Computed values

At the DFT (PBEsol) level, tetragonal GdMn₂AlAs in I4mm shows a density of electronic states g(E) within roughly 0.2 eV on either side of the Fermi level of 0.680 states/eV per atom, a degree of spin polarisation around EF of -17.86 % and a maximum spin magnetic moment on a single atom of 6.747 μB.

According to DFT-LDA, tetragonal HfSi₄C₃Ge₂ in I4̄m2 (under uniaxial strain of -3% in the [001] direction) has a density of electronic states g(E) within roughly 0.2 eV on either side of the Fermi level of 0.280 states/eV per atom.

At the DFT (PBEsol) level, cubic W in Im3̄m shows a density of electronic states g(E) within roughly 0.2 eV on either side of the Fermi level of 0.445 states/eV per atom, an average band velocity magnitude at EF of 8.220 10⁵ m/s, an isotropic shear modulus μ (Hill approximation) of 156.6 GPa, a VRH-averaged elastic modulus E of 406.4 GPa, a C11 of 567.0 GPa and a C12 of 217.8 GPa. Experimentally, it has a shear modulus of 160.6 GPa (293 K), a Young's modulus of 415 GPa (bcc), a C11 of 523 GPa (single crystal, 293 K) and a C12 of 199 GPa (single crystal, 298 K).

According to DFT (PBEsol), Fe6PtNi in P-6m2 has a density of electronic states g(E) within roughly 0.2 eV on either side of the Fermi level of 1.517 states/eV per atom, a degree of spin polarisation around EF of 53.59 % and a maximum spin magnetic moment on a single atom of 1.222 μB.

According to DFT-LDA, hexagonal LaSb₂As₃ in P6̄m2 (-0.75% equibiaxial strain in (101̄0)) has a density of electronic states g(E) within roughly 0.2 eV on either side of the Fermi level of 0.375 states/eV per atom, a strain energy of 0.889 meV atom⁻¹ and an average in-plane stress (tensile positive) of -0.727 GPa.

At the PBE+D3 level, orthorhombic Ag₆ZnSn in Pmm2 (at 2.5 GPa) shows a density of electronic states g(E) within roughly 0.2 eV on either side of the Fermi level of 0.324 states/eV per atom.

At the DFT (PBEsol) level, monoclinic BaBiO3 in C2/m shows a density of electronic states g(E) within roughly 0.2 eV on either side of the Fermi level of 0.035 states/eV per atom.

According to TPSS, hexagonal Ni₂Ge in P6₃/mmc has a density of electronic states g(E) within roughly 0.2 eV on either side of the Fermi level of 0.591 states/eV per atom.

At the r2SCAN meta-GGA level, a 2D slab of VWMoS₆ shows a density of electronic states g(E) within roughly 0.2 eV on either side of the Fermi level of 0.406 states/eV per atom.

According to DFT (PBE), tetragonal NbNi₂Ga in P4/mmm has a density of electronic states g(E) within roughly 0.2 eV on either side of the Fermi level of 0.728 states/eV per atom and an average band velocity magnitude at EF of 4.273 10⁵ m/s.

According to DFT (PBE), bcc Sb has a density of electronic states g(E) within roughly 0.2 eV on either side of the Fermi level of 0.635 states/eV per atom, an average band velocity magnitude at EF of 14.07 10⁵ m/s and an energy difference ΔE with respect to the R3̄m phase of 234.2 meV atom⁻¹.

According to DFT (PBEsol), B1 ZrN has a density of electronic states g(E) within roughly 0.2 eV on either side of the Fermi level of 0.319 states/eV per atom, an average band velocity magnitude at EF of 10.65 10⁵ m/s, an isotropic shear modulus μ (Hill approximation) of 159.4 GPa, a VRH-averaged elastic modulus E of 400.2 GPa, a C11 of 585.6 GPa and a C12 of 115.5 GPa. In experiments on ZrN (Fm-3m), the shear modulus is 157 GPa (cubic rocksalt), the Young's modulus is 500 GPa (cubic), the C11 is 471 GPa (295 K, neutron scattering) and the C12 is 88 GPa (295 K, neutron scattering).

According to DFT (PBE), monoclinic ordered Ge₀.₈Sn₀.₂ in C2/m has a density of electronic states g(E) within roughly 0.2 eV on either side of the Fermi level of 0.048 states/eV per atom.

According to DFT (PBE), fluorite-type PtSn₂ in Fm3̄m has a density of electronic states g(E) within roughly 0.2 eV on either side of the Fermi level of 0.368 states/eV per atom and an average band velocity magnitude at EF of 9.069 10⁵ m/s.

According to AM05, rhombohedral NiRuAl₅ in R3m has a density of electronic states g(E) within roughly 0.2 eV on either side of the Fermi level of 0.464 states/eV per atom.

At the DFT (PBEsol) level, tetragonal Cd₂ZnN₂ in I4/mmm (under uniaxial strain of +1.5% in the [110] direction) shows a density of electronic states g(E) within roughly 0.2 eV on either side of the Fermi level of 0.096 states/eV per atom, a strain energy of 0.716 meV atom⁻¹ and an applied uniaxial stress (σ > 0 for tension) of 1.056 GPa.